With DFT (PBE), we obtain for InAuCa2O4 [P4/mmm, tetragonal] a V/N of 14.7 Å³/atom.
With SevenNet-0 (machine-learned potential), we obtain for Fe2PtMn9 [P4/mmm] (-1.5% uniaxial strain along [100]) a V/N of 11.3 Å³/atom.
Calculations on SnNb2C MAX phase [P63/mmc, hexagonal] with DFT (PBE) yield a V/N of 16.0 Å³/atom.
In the lab, unstrained CaF2 (Fm-3m) shows a volume of 13.50 Å³/atom (100 K, diffraction). Calculations on CaF2 [Fm-3m] (-1% biaxial strain in the (001) plane) with DFT (PBEsol) yield a V/N of 13.1 Å³/atom.